Computed values

orthorhombic InN3Sc2 (space group Immm, no. 71) by HSE06 → calculated minimum direct band gap 2.890 eV
double perovskite Ba2MgO6W (space group Fm-3m, no. 225) by HSE06 → calculated minimum direct band gap 4.190 eV
BaCu2Se2 (space group I4/mmm), on the lattice of BaCu2S2 by GGA-PBEsol (remark: doubtful: the gap is so narrow that the bands may be crossed or inverted) → calculated minimum direct band gap 0.117 eV; vs measured: unstrained BaCu2Se2 (Pnma): band gap = 1.8 eV (powder, 295 K, diffuse reflectance)
Al2O4Zn spinel (space group Fd-3m, no. 227) by revPBE → calculated minimum direct band gap 3.852 eV
otavite (CCdO3) (space group R-3c, no. 167), ε_[0001] = -0.75%, uniaxial by HSE06 → calculated minimum direct band gap 5.655 eV
cubic FeNbSb (space group F-43m, no. 216) by HSE06 → calculated minimum direct band gap 2.137 eV
rhombohedral AlBN2 (space group R3m, no. 160), ε_[0001] = +0.5%, uniaxial by PBE0@PBE → calculated minimum direct band gap 6.003 eV
cubic BeTe (space group F-43m, no. 216), ε_[111] = +0.5%, uniaxial by GW (G₀W₀@PBEsol) → calculated minimum direct band gap 4.532 eV; vs measured: unstrained BeTe (zinc blende, F-43m): smallest direct gap = 4.1 eV (300 K, optical reflection)
antiperovskite NSbSr3 (space group Pm-3m, no. 221), +2.4% (111) biaxial strain by HSE06 → calculated minimum direct band gap 0.931 eV; vs measured: unstrained NSbSr3 (Pm-3m): band gap = 1.15 eV (powder, diffuse reflectance)
antiperovskite AuK3O, (001) in-plane biaxial strain of -1.5%, no out-of-plane cell relaxation by GGA-PBEsol → calculated minimum direct band gap 0.472 eV
B3 BeS by HSE06@PBE → calculated minimum direct band gap 6.834 eV
zinc-blende LiI (space group F-43m) by HSE06 → calculated minimum direct band gap 5.158 eV; vs measured: LiI (Fm-3m): band gap = 5.9 eV